At the PBEsol level, delafossite CuGaO2 (R-3m) (+3.6% uniaxial strain along [0001]) shows a V/N of 11.1 A^3/atom. Experiment gives unstrained CuGaO2 (R-3m) a volume of 11.32 Å³/atom (diffraction). According to PBEsol, AuAg$_{3}$ (Fm-3m) has a calculated bandgap of 0.00 eV. At the LDA level, L12 scandium trialuminide (at 10 GPa) (remark: without LO-TO splitting) shows a maximum zone-center phonon frequency (no LO-TO splitting) of 394 1/cm. According to PBEsol, CuLi$_{2}$As (P6$_{3}$/mmc) has a V/N of 14.6 A^3/atom. According to PET-OMat-S (machine-learned potential), Al$_{3}$NP$_{2}$ (Imm2) has a G$_{Hill}$ of 56.77 GPa, an E$_{Hill}$ of 143.4 GPa, a ν$_{H}$ of 0.263, a Vickers hardness H$_{V}$ from an empirical formula of 8.573 GPa, a polycrystalline longitudinal sound velocity of 8.252 km/s and an aggregate shear-wave velocity V$_{S}$ of 4.682 km/s. According to PBEsol, antifluorite lithium selenide has a unit-cell parameter a of 5.947 Å, a theoretical density of 2.932 g/cm³ and an avg. NN distance r$_{NN}$ of 2.575 Å. Measurements on it find a = 6.017 Å (antifluorite) and a density of 2.91 g/cm³. At the PBEsol level, diamond cubic tin shows a unit-cell parameter a of 6.542 Å, a theoretical density of 5.633 g/cm³, an avg. NN distance r$_{NN}$ of 2.833 Å, a minimum first-shell coordination distance d$_{min}$ of Sn of 2.833 Å and a distance from tin to the furthest atom in its first coordination sphere of 2.833 Å. When it is measured, a = 6.46 Å (α) and the density is 5765 kg/m³ (α-Sn, 274 K). At the PBE level, 3R-RhAgO$_{2}$ (remark: doubtful) shows a harmonic average of the effective mass of holes over crystal directions of 2.086 m0.